LAK run on Sr2PbNbO6 (I4/m) finished: density of electronic states g(E) within roughly 0.2 eV on either side of the Fermi level = 0.191 states/eV per atom
PET-MAD-S 1.6 (machine-learned potential) run on Hf₂ZrTaSi₄ (No. 25) finished: ΔE_f = -0.43 eV per atom
DFT (PBEsol) run on In2PAs (P-4m2) finished: mean atomic volume = 26.8 A^3/atom
r2SCAN meta-GGA run on ZrPbPBr, 2D slab finished: vacuum work function = 4.26 eV
DFT-LDA run on Cr3Se4, sheet, +2% uniaxial strain along a shortest lattice vector, other dimensions held finished: density of electronic states g(E) within roughly 0.2 eV on either side of the Fermi level = 0.467 states/eV per atom, spin polarization ratio near the Fermi energy = 90.62 %, highest spin magnetic moment among all atomic sites = 3.834 μB, E_strained − E_unstrained = 2.264 meV/atom, uniaxial stress (tension positive) = 2.184 N/m
DFT (PBEsol) run on PdNi₃GeSi (No. 51) finished: density of electronic states g(E) within roughly 0.4 eV on either side of the Fermi level = 0.580 states/eV per atom
AM05 run on LiAgF₂ (No. 8), uniaxial strain ∥ [100]: -0.8% (remark: doubtful) finished: direction-averaged hole mass m_h (harmonic mean) = 3.836 m₀
DFT-LDA run on Ti4CN (P2/c) finished: ΔE_f = -1.24 eV per atom
PET-MAD-S 1.6 (machine-learned potential) run on Si₈CGe₇ (No. 5), biaxially strained by -0.75% in the (001) plane finished: mean atomic volume = 19.3 A^3/atom
DFT (PBEsol) run on B2 AuCd (Pm-3m) finished: mean atomic volume = 18.3 A^3/atom; vs experiment: volume = 18.30 Å³/atom (diffraction)
r2SCAN meta-GGA run on Rb₁₂IClBr₁₀ (No. 12) finished: a-axis lattice constant = 18.55 angstrom, length of lattice vector b = 8.285 angstrom, unit-cell parameter c = 11.69 angstrom, theoretical density = 3.871 g/cc, average nearest-neighbour interatomic distance = 3.533 angstrom, lattice parameter β (conventional cell) = 108.4 deg
PET-OMat-S (machine-learned potential) run on ZrWO5 (I4mm) finished: mean atomic volume = 20.1 A^3/atom
rev-vdW-DF2 run on Sc2Ge2Te5 (P-3m1), -0.8% biaxial strain in the (0001) plane finished: E_strained − E_unstrained = 1.035 meV/atom, mean in-plane stress (negative in compression) = -0.689 GPa
DFT (PBE) run on CdZn₂S₃ (No. 119), biaxially strained by +2% in the (001) plane finished: E_strained − E_unstrained = 3.850 meV/atom, mean in-plane stress (negative in compression) = 1.380 GPa
HSE06@PBE run on Ga₅AlN₆ (No. 8) finished: calculated E_g (direct) = 3.297 eV
GW (G₀W₀@LDA) run on rock-salt KBr (Fm-3m), at 1 GPa finished: calculated electronic band gap = 7.07 eV; vs experiment: KBr (Fm-3m) at ambient pressure: band gap = 7.4 eV
DFT (PBE) run on ordered Nb₀.₅Ta₀.₅Co (No. 123) finished: magnetic moment per atom = 0.87 Bohr magnetons per atom
r2SCAN meta-GGA run on aluminum orthoniobate (No. 60) finished: direction-averaged hole mass m_h (harmonic mean) = 1.488 m₀
r2SCAN meta-GGA run on MnVO₃F (No. 63) finished: highest spin magnetic moment among all atomic sites = 3.710 μB
PET-OMat-S (machine-learned potential) run on Fe₂CoNi (No. 123) finished: elastic stiffness coefficient c11 = 167.5 GPa, elastic stiffness coefficient c12 = 190.1 GPa, elastic stiffness coefficient c13 = 134.5 GPa, elastic stiffness coefficient c33 = 232.1 GPa, elastic stiffness coefficient c44 = 98.41 GPa
r2SCAN meta-GGA run on CSi₇ (No. 146) (remark: doubtful) finished: density of electronic states g(E) within roughly 0.2 eV on either side of the Fermi level = 0.085 states/eV per atom
rev-vdW-DF2 run on ordered CuS₀.₅Se₀.₅ (No. 156), uniaxial strain ∥ [112̄0]: -1.5% finished: a-axis lattice constant = 3.887 angstrom, unit-cell parameter c = 17.02 angstrom, theoretical density = 5.393 g/cc, average nearest-neighbour interatomic distance = 2.288 angstrom, shortest Se nearest-neighbour distance = 2.277 angstrom, longest center-to-vertex distance in the Se coordination polyhedron = 2.412 angstrom
DFT (PBEsol) run on ordered PbZr₀.₅Ti₀.₅O₃ (No. 225) (remark: doubtful) finished: electron band mass = 0.71 m₀
DFT (PBE) run on Cs2AuInBr6 (Pmn21) finished: direction-averaged hole mass m_h (harmonic mean) = 1.689 m₀